DFT results

Crystal  Space group  System  Functional  Calculated VBM–CBM gap [eV]  experiment
NbSn2  I4/mmm  (001) surface, 13.9 Å film  PBEsol  0.00  bulk NbSn2 (Fddd): band gap = 0 eV (a metal, no gap)